Task: estimate the rev-vdW-DF2 result for triclinic PN$_2$Cl$_5$ (P1) (remark: doubtful).
Answer: directional harmonic mean hole mass ⟨1/m$_h$*⟩⁻¹ 4.915 mₑ

Task: estimate the r²SCAN+D3(BJ) result for TiNBr (R-3m) (-3% uniaxial strain along [11-20], other dimensions held) (remark: without LO-TO splitting).
Answer: maximum zone-center phonon frequency (no LO-TO splitting) 629 cm^-1

Task: estimate the LAK result for cubic ZrHfBa$_2$O$_6$ (Fm-3m) (pressure: 20 GPa).
Answer: calculated bandgap energy 4.39 eV

Task: estimate the PET-OMat-S (machine-learned potential) result for orthorhombic Zn$_3$CdSe$_3$Te (Pmm2) (remark: without LO-TO splitting).
Answer: maximum zone-center phonon frequency (no LO-TO splitting) 211 cm^-1

Task: estimate the PBEsol+D3(BJ) result for tetragonal Mg$_2$KRbP$_2$ (P4mm).
Answer: volume per atom 23.9 Å^3/atom

Task: estimate the HISS result for HgTe (F-43m).
Answer: volume per atom 34.5 Å^3/atom
In the lab, HgTe (F-43m) shows a volume of 33.50 Å³/atom (diffraction).

Q: What does LDA give for tetragonal Ni$_2$Si (P4/nmm) (remark: doubtful: the average over energy may be far from the value at the Fermi level itself, and can even change the other way)?
A: The DOS within ~0.2 eV of E$_F$ is 0.224 states/eV per atom.

Task: estimate the HSE result for monoclinic IrCoTa$_{10}$ (C2/m).
Answer: volume per atom 17.1 Å^3/atom

Task: estimate the GGA-PBEsol result for Ta2NbRu6Pt3 (C2/m) (at 4 GPa).
Answer: volume per atom 14.4 Å^3/atom

Q: What does HSE give for orthorhombic WZr$_2$Si$_6$ (C222)?
A: The volume per atom is 15.2 Å^3/atom.

Task: estimate the GGA-PBEsol result for TaMo2Si6 (C222).
Answer: electron-phonon resistivity at 300 K 44.3 μΩ cm

Q: What does r²SCAN give for monoclinic WP$_2$ (C2/m) (+3.6% [100]/[010] shear strain)?
A: The electron-phonon resistivity at 300 K is 51.2 μΩ cm.

Task: estimate the r²SCAN result for CdZnSnSe4 (I-4) (+2% biaxial strain in the (001) plane, other dimensions held) (remark: doubtful).
Answer: static k value 10.5

Task: estimate the SOGGA result for rhombohedral LaKS$_2$ (R-3m) (+1.5% strain applied along the [1-100] axis) (remark: without LO-TO splitting).
Answer: maximum zone-center phonon frequency (no LO-TO splitting) 236 cm^-1

Task: estimate the mTASK result for rhombohedral Na2MnSnI6 (R3).
Answer: maximum spin magnetic moment on a single atom 4.636 μ_B

Task: estimate the HSEsol result for Ca2AuPd (Fm-3m).
Answer: DOS within ~0.2 eV of E$_F$ 0.369 states/eV per atom

Task: estimate the r²SCAN+rVV10+SOC result for cubic LuBa$_2$PO$_6$ (Fm-3m) ((001) plane strained biaxially by +0.8%).
Answer: volume per atom 12.6 Å^3/atom

Task: estimate the BEEF-vdW result for K2CdSiS4 (I-42m).
Answer: volume per atom 25.5 Å^3/atom

Q: What does GGA-PBEsol give for Y3PdAg2 (P4/mmm)?
A: The DOS within ~0.2 eV of E$_F$ is 0.720 states/eV per atom.

Task: estimate the LDA result for orthorhombic ZnBeTe$_2$ (Pmn2$_1$) (remark: doubtful: it includes the strain energy of another functional's geometry).
Answer: ΔE$_f$ -0.35 eV atom⁻¹

Task: estimate the GGA-PBEsol result for Ni4CuAgAl6 (C2/m).
Answer: ΔE$_f$ -0.47 eV atom⁻¹

Q: What does GGA-PBEsol give for In$_2$Ni$_3$Se$_2$ shandite (pressure: 8 GPa) (remark: without LO-TO splitting)?
A: The maximum zone-center phonon frequency (no LO-TO splitting) is 365 cm^-1.

Q: What does r²SCAN give for CrVO4-type AlPO$_4$?
A: The elastic-constant Debye temperature T$_D$ is 847.6 K.
In experiments on AlPO4 (α-quartz type, P3121), the Debye temperature is 492.5 K (298 K, from elastic constants, ultrasonic pulse).

Q: What does PBEsol+D3(BJ) give for rock-salt CdS (Fm-3m) (+3% uniaxial strain along [001])?
A: The strain energy E$_s$ is 6.214 meV atom⁻¹ and the σ (uniaxial, tension positive) is 3.496 GPa.